Calculated properties

| Crystal | Space group | System | Functional | Remark | Result | experiment |
|---|---|---|---|---|---|---|
| Ga₄As₃Sb | Amm2, orthorhombic | - | SevenNet-l3i5 (machine-learned potential) | - | volume per atom 25.2 Å3/atom | - |
| Sn2Pb3Si3 | R3m | -2% biaxial strain in the (0001) plane | PET-MAD-S 1.6 (machine-learned potential) | - | volume per atom 30.7 Å3/atom | - |
| YScAlN3 | P3m1 | +2.4% uniaxial strain along [1-100] | GW (G0W0@LDA) | - | calculated band gap 1.14 eV | - |
| Co | Fm-3m | - | PBEsol | - | volume per atom 10.4 Å3/atom | volume = 11.13 Å³/atom (291 K, diffraction) |
| GeSi₂O₆ | C222, orthorhombic | - | MACE-MPA-0 (machine-learned potential) | - | volume per atom 14.8 Å3/atom | - |
| diplatinum silicide (Pt₂Si) | P-62m, hexagonal | -4.5% biaxial strain parallel to (0001), zero out-of-plane strain | rev-vdW-DF2 | - | near-Fermi-level density of states (DOS, window half-width ≈ 0.2 eV) 0.200 states/eV per atom | - |
| MgO | Fm-3m | +0.8% biaxial strain in the (001) plane | PBE | - | electron band mass 0.35 m₀ | - |
| Ga₂AlAs₂Sb | P3m1, trigonal | ε_[11-20] = +1.5%, uniaxial | r2SCAN | without LO-TO splitting | highest phonon wavenumber at q = 0 (without LO–TO splitting) 335 cm^-1 | - |
| Ni₂Cu₃Al₂ | R3m, rhombohedral | ε_biax = -1% in the (0001) plane | EAM (force field) | doubtful: it relaxed to a cell whose proportions differ from the given one's by over 8% | elastic strain energy 1.201 meV/atom; mean in-plane stress (negative in compression) -1.525 GPa | - |
| BaCdAlSi2 | P3m1 | - | PBE | - | volumetric mass density 4.237 g/cm3; mean nearest-neighbor separation 2.774 Å; a-axis length 4.375 Å; c lattice constant 7.868 Å; mean bond length between the Ba site and its 6 nearest neighbours 3.364 Å | - |
| cupric oxide (CuO) | P4₂/mmc, tetragonal | ε_biax = -4.5% in the (001) plane | CHGNet 0.3.0 (machine-learned potential) | - | volume per atom 10.5 Å3/atom | unstrained CuO (C2/c): volume = 10.11 Å³/atom (diffraction) |
| VPtTe₄ | P2/m, monoclinic | under +6.75% shear between [100] and [010] | LDA | - | magnetic moment 0.25 μB/atom | - |